We ran r²SCAN+rVV10 on a (2 1 0) slab of Cd8SeTe7 in #216 (terminated by Cd (out of 3 Cd), with Cd beneath, from the bulk band edges) and found that its ionization energy is 5.6 eV.
We ran r2SCAN on a (1 1 -1) slab of B2Cu2S3Se in #5 (S-terminated, with Cu beneath, from the bulk band edges) and found that its ionization energy is 5.2 eV.
We ran HSE06 on the (112) surface of RhVO4 in Cmcm (ending in half a plane of O over half a plane of O and O, from the bulk band edges) and found that its ionization energy is 8.0 eV.
When the (102) surface of Al2AsP in I-42d (ending in Al2AsP over Al2AsP, from the bulk band edges) is calculated with r2SCAN, the ionization energy is 5.8 eV.
We ran HSE06 on the (001) surface of Ba3Sc2O6 in I4/mmm (ending in O over Ba, from the bulk band edges) and found that its ionization energy is 4.7 eV.
When a (0 0 1) slab of spinel Mn2O4Zn (terminated by a half layer of Zn, with Mn2O4 beneath, from the bulk band edges) is calculated with HSE06, the ionization energy is 6.3 eV.
When a (1 1 1) slab of CaCu2O4 in #53 (O-terminated, with Cu beneath, from the bulk band edges) is calculated with r2SCAN, the ionization energy is 6.4 eV.
We ran r2SCAN on a (0 1 0) slab of BaO4Sr in #12 (BaO4Sr-terminated, with BaO4Sr beneath, from the bulk band edges) and found that its ionization energy is 3.8 eV.
When a (1 0 -2) slab of CrF7Pb2 in #14 (F-terminated, with F, F and F beneath, from the bulk band edges) is calculated with r²SCAN+U, the ionization energy is 7.1 eV.
We ran HSE06 on a (1 1 0) slab of MgSe4Zn3 in #121 (Zn2Se2-terminated, with MgZnSe2 beneath, from the bulk band edges) and found that its ionization energy is 6.6 eV.
When a (1 0 0) slab of CaO2Zn in #62 (O-terminated, with CaZn beneath, from the bulk band edges) is calculated with r2SCAN, the ionization energy is 7.1 eV.
We ran HSE06 on the (110) surface of PbZrO3 in I4/mcm (ending in Pb2O2 over O, from the bulk band edges) and found that its ionization energy is 5.1 eV.
We ran r2SCAN on the (11-1) surface of Cs3PuO4(OH)2·3H2O in C2/c (ending in H over 2 Cs, from the bulk band edges) and found that its ionization energy is 4.8 eV.
We ran HSE06 on a (1 0 1) slab of weberite-type Ag2F7FeZn (terminated by 2 F, with F beneath, from the bulk band edges) and found that its ionization energy is 7.5 eV.
When the (01-12) surface of CaMn(BO3)2 in R-3 (ending in half a plane of O over B, O, half a plane of O and CaMn, from the bulk band edges) is calculated with HSE06, the ionization energy is 8.6 eV.
When a (1 0 0) slab of příbramite (CuSbSe2) in #62 (terminated by 2 Se, with Sb beneath, from the bulk band edges) is calculated with HSE06, the ionization energy is 5.4 eV. As measured, CuSbSe2 (Pnma) has an ionisation energy of 4.88 eV (hydrazine solution-processed film).
When a (2 0 -1) slab of GeSc2Te4 in #12 (Te-terminated, with Sc beneath, from the bulk band edges) is calculated with HSE06, the ionization energy is 5.0 eV.
We ran r2SCAN on the (001) surface of Mg2HgZnS4 in I-42m (ending in half a plane of HgZn over 2 S, from the bulk band edges) and found that its ionization energy is 6.5 eV.
We ran HSE06 on a (1 0 -1) slab of B2F10HPr in #11 (terminated by F (out of 4 F), with F (out of F2B), H, FB (out of F2B), 3 F (out of 4 F) and FB beneath, from the bulk band edges) (remark: 4f levels left out) and found that its ionization energy is 12.2 eV.
We ran r²SCAN+rVV10 on a (10-10) slab of CaAl2Si2-type As2BaMg2 (terminated by a half layer of Ba, with MgAs beneath, from the bulk band edges) and found that its ionization energy is 3.0 eV.
When a (11-20) slab of CsI3Ni in #194 (I-terminated, with CsNiI beneath, from the bulk band edges) is calculated with r²SCAN+U+rVV10, the ionization energy is 5.9 eV.
When a (1 0 1) slab of Cu2O5S2Sc2Sr3 in #139 (S-terminated, with Cu beneath, from the bulk band edges) is calculated with HSE06, the ionization energy is 4.1 eV.
We ran HSE06 on the (10-1) surface of Ag5BiO4 in P21/c (ending in half a plane of Ag over O, O, Ag2Bi, Ag2O4, Ag2Bi, O, O and 4 Ag, from the bulk band edges) and found that its ionization energy is 5.4 eV.
We ran r2SCAN on the (02-21) surface of Ba4RhO6 in R-3c (ending in half a plane of Ba2Rh over O, from the bulk band edges) and found that its ionization energy is 2.6 eV.
When the (010) surface of Mn(SeO3)2 in P21/c (ending in O over O, Se, O and Mn, from the bulk band edges) is calculated with HSE06, the ionization energy is 10.2 eV.
When a (0 1 0) slab of Be2O7Rb2Si2 in #34 (Rb2O-terminated, with Si beneath, from the bulk band edges) is calculated with HSE06, the ionization energy is 5.6 eV.
We ran HSE06 on a (1 1 0) slab of Ag2F7GaNi in #74 (terminated by a half layer of F, with F and F beneath, from the bulk band edges) and found that its ionization energy is 8.1 eV.
We ran r2SCAN on a (01-11) slab of CaCu2F9 in #150 (F-terminated, with 3 F beneath, from the bulk band edges) (remark: The work function lies outside the usual range, so it may be wrong; The electron affinity lies outside the usual range, so it may be wrong) and found that its ionization energy is 9.4 eV.
We ran HSE06 on the (102) surface of HgBeTe2 in I-42d (ending in Te over Hg2Be2Te2, from the bulk band edges) and found that its ionization energy is 5.5 eV.
We ran HSE06 on the (001) surface of SbO(PO4) in C2/c (ending in half a plane of Sb over O, from the bulk band edges) and found that its ionization energy is 8.8 eV.
When a (1 0 2) slab of BaCuFSe in #129 (CuF-terminated, with Ba beneath, from the bulk band edges) is calculated with r2SCAN, the ionization energy is 3.4 eV. In the lab, BaCuFSe (P4/nmm) shows an ionisation energy of 5.17 eV (film, XPS/UPS).
We ran HSE06 on a (11-20) slab of Cd4Te5Zn in #160 (Cd4Te5Zn-terminated, with Cd4Te5Zn beneath, from the bulk band edges) and found that its ionization energy is 5.7 eV.